When sillenite-type Bi12TiO20 is calculated with DFT (r2SCAN), the αV/3 at 300 K is 17.2 ppm/°C, the mean CLTE, 300 K to 1000 K is 18.0 ppm/°C, the Gruneisen constant at 300 K is 1.46, the thermal pressure slope αV·KT at 300 K is 3.1 MPa/K, the relative volume increase due to zero-point motion is 0.58 % of volume and the equilibrium volume at 300 K is 16.45 A^3/atom. Measurements on Bi12TiO20 (I23) find a volume of 16.09 Å³/atom (293 K, diffraction).